Simulation summary

PBE+D3(BJ) gives Sn substituting for Al in InAlS3 (space group R-3) (1 in 6) a calculated largest gap near EF of 0.936 eV and a calculated E_LUMO − E_HOMO of 0.000 eV.
hybrid DFT (HSE06) predicts that HfZrGeSnO8 (space group I-4) has a calculated largest gap near EF of 5.283 eV and a calculated E_LUMO − E_HOMO of 5.283 eV.
DFT (r2SCAN) predicts that O incorporated on the S sublattice (site 4 of 4) in aktashite (Cu6Hg3As4S12) (1 in 12) has a calculated largest gap near EF of 0.515 eV and a calculated E_LUMO − E_HOMO of 0.515 eV.
DFT-PBE gives C incorporated on the N sublattice (next to 6 In) in trigonal ScInYN3 (space group P-3m1) (5.56% C) (remark: doubtful: the moment doesn't fit the electron count, so bands are partly filled on this k-mesh) a calculated largest gap near EF of 0.248 eV and a calculated E_LUMO − E_HOMO of 0.000 eV.
DFT-PBEsol gives MgZn4O5 (space group R-3m) a calculated largest gap near EF of 1.394 eV and a calculated E_LUMO − E_HOMO of 1.394 eV. Experimentally, Mg0.2Zn0.8O (wurtzite, P63mc) has a band gap of 3.58 eV (film, 300 K, UV-Vis transmittance and reflectance).
PBE+D3(BJ) predicts that Sb incorporated on the Se sublattice (site 2 of 3) in trigonal ordered W0.5Mo0.5S0.5Se1.5 (space group P3m1) (1 in 12) has a calculated largest gap near EF of 0.540 eV and a calculated E_LUMO − E_HOMO of 0.000 eV.
PBE0@PBE predicts that Pb incorporated on the Na sublattice in trigonal K2NaCl3 (space group P-3m1) (1 in 4) has a calculated largest gap near EF of 3.840 eV, a calculated E_LUMO − E_HOMO of 2.004 eV, a total spin magnetic moment of the cell of 1 μ_B and a largest on-site spin moment of 0.196 μ_B.
DFT-PBEsol gives N incorporated on the O sublattice (site 2 of 3) in monoclinic tantalum(V) oxide (space group C2/m) (1 in 20) a calculated largest gap near EF of 1.733 eV and a calculated E_LUMO − E_HOMO of 1.000 eV. Measurements on undoped Ta2O5 (phase not stated) find a band gap of 4.2 eV (300 K).
PBE0 predicts that a neutral Se-on-S antisite in trigonal ordered MoS0.5SeTe0.5 (space group P3m1) (24-atom cell) has a calculated largest gap near EF of 1.665 eV and a calculated E_LUMO − E_HOMO of 1.665 eV.
HSE06@PBE predicts that InGaS2 (space group P-6m2) has a calculated largest gap near EF of 1.819 eV and a calculated E_LUMO − E_HOMO of 1.819 eV.
hybrid DFT (HSE06) predicts that N substituting for O (site 6 of 7) in W3MoO12 (space group Cm) (4.17% N) (remark: doubtful: the cells may differ in a second way, such as a distortion that only some of them made, so their differences needn't come from the stated change) has a calculated largest gap near EF of 1.737 eV and a calculated E_LUMO − E_HOMO of 1.737 eV.
DFT-PBE predicts that Zr substituting for Ta in monoclinic LaTaO4 (space group P21/c) (1 in 4) has a calculated largest gap near EF of 3.720 eV and a calculated E_LUMO − E_HOMO of 0.000 eV.
PBE0 predicts that ceria (cerium(IV) oxide) has a calculated largest gap near EF of 4.358 eV and a calculated E_LUMO − E_HOMO of 4.358 eV. As measured, it has a band gap of 3.2 eV (approximate value).
DFT-PBEsol predicts that a neutral Ni vacancy in hexagonal perovskite rubidium nickel chloride (30-atom cell) (remark: not the ground state) has a calculated largest gap near EF of 0.417 eV and a calculated E_LUMO − E_HOMO of 0.000 eV.
rSCAN predicts that Te substituting for As in Al5P4As (space group I-4) (1 in 4) has a calculated largest gap near EF of 1.818 eV and a calculated E_LUMO − E_HOMO of 0.000 eV.
DFT-PBE gives Si incorporated on the Ga sublattice in rhombohedral IGZO (space group R3m) (14.3% Si) a calculated largest gap near EF of 1.101 eV and a calculated E_LUMO − E_HOMO of 0.000 eV. Measurements on undoped InGaZnO4 (R-3m) find a band gap of 3.5 eV (single crystal).
HSE06@PBE gives a neutral O vacancy in calcite calcium carbonate (30-atom cell) a calculated largest gap near EF of 4.865 eV and a calculated E_LUMO − E_HOMO of 4.865 eV.
HSE06@PBE gives trigonal ordered Mg0.5Zn0.5O (space group P3m1) a calculated largest gap near EF of 3.438 eV and a calculated E_LUMO − E_HOMO of 3.438 eV. When Mg0.5Zn0.5O (alloy) is measured, the band gap is 4.5 eV (film).
r²SCAN+rVV10 predicts that a neutral S-on-Se antisite in Cd2SSe (space group P-4m2) (32-atom cell) has a calculated largest gap near EF of 1.226 eV and a calculated E_LUMO − E_HOMO of 1.226 eV.
DFT-PBEsol predicts that a 2D form of Si2CO2 has a calculated largest gap near EF of 2.609 eV and a calculated E_LUMO − E_HOMO of 2.609 eV.
hybrid DFT (HSE06) predicts that monoclinic YSc2N3 (space group P2/m) has a calculated largest gap near EF of 0.949 eV and a calculated E_LUMO − E_HOMO of 0.949 eV.
HSEsol gives Ba incorporated on the Sr sublattice in tetragonal strontium dicarbide (space group I4/mmm) (1 in 8) a calculated largest gap near EF of 2.839 eV and a calculated E_LUMO − E_HOMO of 2.839 eV.
DFT (r2SCAN) predicts that S substituting for Se (4-fold site) in K3SbSe4 (space group R3c) (1 in 16) (remark: doubtful) has a calculated largest gap near EF of 1.782 eV.
hybrid DFT (HSE06) predicts that CdSn5S6 (space group Pm) has a calculated largest gap near EF of 1.068 eV and a calculated E_LUMO − E_HOMO of 1.068 eV.
hybrid DFT (HSE06) predicts that N incorporated on the O sublattice (site 3 of 3) in huntite-type YFe3B4O12 (space group R32) (8.33% N) (remark: not the ground state) has a calculated largest gap near EF of 1.814 eV, a calculated E_LUMO − E_HOMO of 1.814 eV, a total spin magnetic moment of the cell of 14 μ_B and a largest on-site spin moment of 4.292 μ_B.
HSE06@PBE gives trigonal MgI2O6 (space group P3) a calculated largest gap near EF of 4.609 eV and a calculated E_LUMO − E_HOMO of 4.609 eV.
PBE+D3(BJ) gives Al incorporated on the Ge sublattice in monoclinic ordered Sn0.5Ge0.5O2 (space group Pc) (1 in 4) a calculated largest gap near EF of 2.305 eV and a calculated E_LUMO − E_HOMO of 0.279 eV.
optB88-vdW predicts that a neutral Sb vacancy (site 4 of 5) in triclinic BiSb5S4Te5 (space group P1) (30-atom cell) has a calculated largest gap near EF of 0.258 eV and a calculated E_LUMO − E_HOMO of 0.000 eV.
HSEsol gives N substituting for O (2-fold site) in LaCu2InO4 (space group C2/m) (under +2% of biaxial strain in the (001) plane (on the ordered crystal's own axes), 6.25% N) (remark: doubtful) a calculated largest gap near EF of 1.450 eV.
r²SCAN+D4 gives Sb incorporated on the Se sublattice in orthorhombic NaCuSe (space group Cmme) (under +0.8% of biaxial strain in the (110) plane, 25% Sb) a calculated largest gap near EF of 0.720 eV and a calculated E_LUMO − E_HOMO of 0.000 eV.
hybrid DFT (HSE06) gives Sn incorporated on the Sb sublattice in tetragonal ordered AlP0.5Sb0.5 (space group P-4m2) (1 in 8) a calculated largest gap near EF of 0.768 eV and a calculated E_LUMO − E_HOMO of 0.000 eV.
revPBE gives Mg incorporated on the Ga sublattice (site 2 of 2) in triclinic InGa2Al3N6 (space group P1) (1 in 4) a calculated largest gap near EF of 2.028 eV and a calculated E_LUMO − E_HOMO of 0.000 eV.